Simulation summary

CuNiZrSi2 (#119) by DFT-PBEsol → mean atomic volume 13.7 Å³/atom
CoZrMg (#63), at 3 gigapascals by vdW-DF3-opt1 → mean atomic volume 17.4 Å³/atom
TlBa2O3Br (#129) by MACE-MPA-0+D3(BJ) (machine-learned potential) → mean atomic volume 21.5 Å³/atom
La4SiGeS2 (#119) by r2SCAN+SOC → mean atomic volume 28.3 Å³/atom
Al2GeS (I-42d), -1.5% biaxial strain in the (110) plane by DFT (LDA) → mean atomic volume 20.7 Å³/atom
Sn3AgBa (#107) by DFT-HSE06 → mean atomic volume 29.0 Å³/atom
PdPtIn2 (Fm-3m) by BEEF-vdW → mean atomic volume 18.5 Å³/atom
HgBaO2 (#194) by LAK → mean atomic volume 24.5 Å³/atom [measured: HgBaO2 (P6322): volume 20.59 Å³/atom (diffraction)]
GeSn2S6 (#148) by r2SCAN+D3(BJ) → mean atomic volume 21.9 Å³/atom
HgMgS2 (#122) by PET-OMat-S (machine-learned potential) → mean atomic volume 24.9 Å³/atom
ICl3 (#2), at 4 gigapascals by rVV10 → mean atomic volume 25.3 Å³/atom [measured: ICl3 (P-1) at ambient pressure: volume 30.47 Å³/atom (diffraction)]
Hg4SSe2Te (#160) by DFT-r2SCAN → mean atomic volume 30.1 Å³/atom
Al2NP (#160) by DFT-HSE06 → mean atomic volume 15.0 Å³/atom
skippenite (Bi2Se2Te), -1.5% isotropic strain within the (0001) plane by DFT (LDA) → mean atomic volume 28.6 Å³/atom [measured: unstrained Bi2Se2Te (R-3m): volume 29.43 Å³/atom (diffraction)]
TlHF2 (#166) by vdW-DF3-opt2 → mean atomic volume 19.5 Å³/atom
Fe2AlGa3O8 (R-3m) by DFT-r2SCAN (remark: not the ground state) → mean atomic volume 10.3 Å³/atom
Hg6Se2Te3S (#5) by DFT-PBEsol (remark: doubtful) → mean atomic volume 26.6 Å³/atom
Al4NP2As (#25), [001] axis strained uniaxially by +0.5% by PET-MAD-S 1.6 (machine-learned potential) → mean atomic volume 18.0 Å³/atom
In4YN5 (#119) by PET-OMat-S (machine-learned potential) → mean atomic volume 16.6 Å³/atom
GaAlCdSe3Te (#1), -1.5% isotropic strain within the (100) plane by DFT-PBEsol → mean atomic volume 26.5 Å³/atom
HfSb2 (I4/mmm) by DFT-PBEsol → mean atomic volume 22.1 Å³/atom [measured: HfSb2 (Pnnm): volume 24.00 Å³/atom (diffraction)]
Ag2PS4 (#121) by DFT-r2SCAN → mean atomic volume 23.6 Å³/atom
MgRb2GeTe4 (#121), +1.6% isotropic strain within the (100) plane by DFT-r2SCAN → mean atomic volume 36.7 Å³/atom
zinc blende BeO by vdW-DF3-opt1 → mean atomic volume 6.8 Å³/atom [measured: BeO (P63mc): volume 6.90 Å³/atom (diffraction)]
VCu3S3Te (#160) by DFT-r2SCAN → mean atomic volume 20.8 Å³/atom
NbMoAs2 (P3m1) by PET-OMat-S (machine-learned potential) → mean atomic volume 17.0 Å³/atom
AlGa5N6 (#156) by GFN1-xTB (tight binding) → mean atomic volume 12.8 Å³/atom
Cu2HgBr2I2 (P1) by DFT-r2SCAN → mean atomic volume 30.9 Å³/atom
Cu2BaBP (#107) by DFT-PBEsol → mean atomic volume 17.1 Å³/atom
Rh7Ir (#225) by PET-MAD-S 1.6 (machine-learned potential) → mean atomic volume 13.8 Å³/atom
Cu2AuMg3 (#164) by DFT-r2SCAN → mean atomic volume 16.0 Å³/atom
Ca4ClF7 (#6) by DFT-r2SCAN → mean atomic volume 15.3 Å³/atom